Computed values

| Crystal | Space group | System | Theory | Remark | Result | observed |
|---|---|---|---|---|---|---|
| KSr$_2$O$_6$I | R$\bar{3}$, no. 148 | biaxially strained by +1.5% in the (11$\bar{2}$0) plane | SevenNet-l3i5 (machine-learned potential) | doubtful: the cells may differ in a second way, such as a distortion that only some of them made, so their differences needn't come from the stated change | volume per atom 16 Å3/atom | - |
| RuPt$_3$ | Pmmm, no. 47 | same cell size and shape as RuIr$_3$ | r2SCAN | doubtful | average band velocity magnitude at E$_F$ 3.762 10⁵ m/s | - |
| ordered In$_{0.6}$Ga$_{0.4}$N | Imm2, no. 44 | - | r2SCANh | - | theoretical band gap E$_g$ 1.1 eV | - |
| monoclinic wolframite-type copper tungstate | - | biaxially strained by +1% in the (010) plane | PBEsol | not the ground state | total magnetic moment per atom 0.2 μB per atom | - |
| A15 Ti$_3$Au | - | - | LDA | - | volume per atom 16 Å3/atom | volume 16.54 Å³/atom (diffraction) |
| ZrPbO$_4$ | I4$_1$md, no. 109 | - | r2SCAN | - | heat of formation -2.3 eV per atom | - |
| SrTiPt2Ga | I-4m2 | -1.5% biaxial strain in the (001) plane | HSE06 | - | density of electronic states g(E) within roughly 0.2 eV on either side of the Fermi level 0.737 states/eV per atom; E(ε) − E(0) 3.440 meV/atom; mean in-plane stress σ$_∥$ (positive = tensile) -1.717 GPa | - |
| α-vanadium pentoxide | - | biaxially strained by +1.5% in the (100) plane | r2SCAN+rVV10 | - | volume per atom 13 Å3/atom | unstrained V2O5 (Pmmn): volume 12.91 Å³/atom (diffraction) |